SnFe2I6 (C2/m, no. 12) by rVV10 -> magnetic moment 0.89 μB/atom
CoRhIn2O8 (P-1) by HSE06 hybrid DFT -> magnetic moment 0.33 μB/atom
SnVS4 (P2/m, no. 10) by HISS -> magnetic moment 0.17 μB/atom
HoCo3B2 (P6/mmm, no. 191) by PBEsol+SOC (remark: doubtful: the cells may be in different spin or electronic states, so their differences needn't come from the stated change) -> magnetic moment 0.66 μB/atom [experiment: saturation moment per atom = 1.627 μB (magnetization at 4.2 K up to 7 T)]
VFe2 (I4/mmm, no. 139) by r2SCAN meta-GGA (remark: doubtful) -> magnetic moment 1.13 μB/atom
MoCu2Ni (P4/mmm), on the lattice of MoRu2Ni by HSE06 hybrid DFT -> magnetic moment 0.97 μB/atom
SrPdMnSi2 (F222, no. 22) by HISS -> magnetic moment 0.86 μB/atom
tetragonal MnN by EV93 -> magnetic moment 0.00 μB/atom
gamma′-Ni3Al (Pm-3m, no. 221), +1.6% (001) biaxial strain by r2SCAN+rVV10 -> magnetic moment 0.22 μB/atom [experiment: unstrained Ni3Al (L12, Pm-3m): saturation moment per atom = 0.0575 μB]
Ta2TiFe3Co3Si3 (Imm2) by TM -> magnetic moment 0.42 μB/atom
VPb2Cl6 (C2/m, no. 12) by rMS-RPBEl -> magnetic moment 0.33 μB/atom
NiPtAl2 (P4/mmm, no. 123), with the lattice vectors of RuPtAl2 by optB88-vdW -> magnetic moment 0.00 μB/atom
stannite-type CuMn2InSe4 (I-42m, no. 121), -0.75% (001) biaxial strain by HSE06 hybrid DFT -> magnetic moment 0.00 μB/atom
Ir2AsPO8 (Imm2, no. 44) by rMS-RPBEl -> magnetic moment 0.02 μB/atom
CsLiMnTe2 (I-4m2, no. 119), +1.6% (001) biaxial strain by PBEsol+U (remark: not the ground state) -> magnetic moment 1.00 μB/atom
CoPt4Cd (P4/mmm, no. 123) by AM05 -> magnetic moment 0.46 μB/atom